Computed values

## trigonal Nb₂Pt₂S₁₀V [P3̄m1, trigonal]
HSE06+D3(BJ) results
calculated energy gap: 0.00 eV

## orthorhombic Bi₃GaSe₂Te₄ [Imm2, orthorhombic]
r²SCAN results
density ρ: 7.309 g/cm3
average nearest-neighbour interatomic distance: 2.996 Å
unit cell dimension a: 4.296 Å
unit cell dimension b: 6.230 Å
lattice parameter c: 23.17 Å
mean distance d_avg of the 6 nearest atoms from the Ga site: 3.153 Å

## monoclinic CuGeO₅Sn [C2/c, monoclinic]
HSE06 results
magnetic moment: 0.12 μ_B/atom

## tetragonal ordered In₀.₆Ga₀.₄P [I4̄m2, tetragonal]
HSE06 results
calculated energy gap: 1.69 eV

## β-silicon nitride [P6₃/m, hexagonal], uniaxial strain ∥ [0001]: -0.8%
r²SCAN+rVV10 results
atomic volume: 10.3 A^3/atom
measured: unstrained Si3N4 (P63/m): volume = 10.39 Å³/atom (200 K, diffraction)

## Na2LaBiSe4 [P2/m]
RPA@r²SCAN results
remark: doubtful: it includes the strain energy of another functional's geometry
ΔEf: -1.39 eV/atom

## monoclinic Au₂MgS₃SeSi [Cm, monoclinic]
r²SCAN results
CBM effective mass: 0.48 m_0

## monoclinic CoPtSe₄ [C2/m, monoclinic]
r²SCAN+rVV10 results
atomic volume: 19.1 A^3/atom

## Sc4NbP5 [Immm]
r²SCAN results
atomic volume: 18.1 A^3/atom

## tetragonal CuTiW₂ [P4mm, tetragonal]
vdW-DF3-opt2 results
density of electronic states g(E) within roughly 0.2 eV on either side of the Fermi level: 0.921 states/eV per atom
Fermi velocity averaged over the Fermi surface: 2.464 10⁵ m/s

## rhombohedral AuPd₂Ta [R3̄m, rhombohedral]
LAK results
density of electronic states g(E) within roughly 0.2 eV on either side of the Fermi level: 0.596 states/eV per atom
Fermi velocity averaged over the Fermi surface: 5.893 10⁵ m/s

## trigonal AsGa₅InP₅ [P3m1, trigonal]
r²SCAN results
calculated minimum vertical band gap: 0.829 eV

## cubic Ag₂HfO₆S [Fm3̄m, cubic], at 5 GPa
PBEsol results
calculated minimum vertical band gap: 2.534 eV

## alpha-carbon tetrafluoride
HSE06+D3 results
remark: doubtful: the pseudopotential, basis or grid may have caused an error
unit cell dimension a: 8.475 Å
unit cell dimension b: 4.284 Å
lattice parameter c: 8.365 Å
density ρ: 2.212 g/cm3
measured: a = 8.435, b = 4.32, c = 8.48 Å (diffraction, on the paper's own axes)

## MgMnSe2 [P-4m2], +2% biaxial strain in the (001) plane
HSE12 results
CBM effective mass: 0.18 m_0

## monoclinic ordered TiSe₁.₂₅S₀.₇₅ [Pm, monoclinic]
r²SCAN+rVV10 results
calculated energy gap: 0.00 eV

## orthorhombic Ge₄Nb₃Ti₃ [Amm2, orthorhombic], (001)-plane biaxial strain: -1%
PBEsol results
density of electronic states g(E) within roughly 0.2 eV on either side of the Fermi level: 0.403 states/eV per atom
strain energy: 3.283 meV/atom
average in-plane stress (tensile positive): -3.182 GPa

## monoclinic CGe₁₀Si [Cm, monoclinic], at 2 GPa
r²SCAN results
unit cell dimension a: 14.28 Å
unit cell dimension b: 3.824 Å
lattice parameter c: 9.180 Å
density ρ: 5.286 g/cm3
average nearest-neighbour interatomic distance: 2.273 Å
shortest center-to-vertex distance in the C coordination polyhedron: 2.049 Å

## tetragonal BrCdCl₂Rb [P4/mmm, tetragonal], keeping the CsCdCl₂Br lattice
BLYP results
Hill-averaged shear modulus GH: 9.11 GPa
E_VRH: 23.80 GPa
single-crystal elastic constant C11: 37.75 GPa
single-crystal elastic constant C12: 12.43 GPa
single-crystal elastic constant C13: 11.37 GPa

## monoclinic B₄Ti₃V [Cm, monoclinic]
r²SCAN results
shortest center-to-vertex distance in the V coordination polyhedron: 2.306 Å
largest V–ligand distance in the first coordination shell: 2.509 Å

## KAg2AuS2 [C2/c]
HSE06 results
calculated minimum vertical band gap: 2.438 eV

## rhombohedral As₂GeTe₄ [R3̄m, rhombohedral], uniaxial strain ∥ [112̄0]: -1%
GW (G₀W₀@r²SCAN) results
remark: doubtful
calculated minimum vertical band gap: 0.332 eV

## monoclinic Mn₂Ti₇ [C2/m, monoclinic]
SevenNet-l3i5 (machine-learned potential) results
bulk modulus B: 132 GPa

## orthorhombic Ge₂Pd₂PtSiTi₃ [Amm2, orthorhombic], uniaxial strain ∥ [001]: +3%
OFR2 results
density of electronic states g(E) within roughly 0.2 eV on either side of the Fermi level: 0.480 states/eV per atom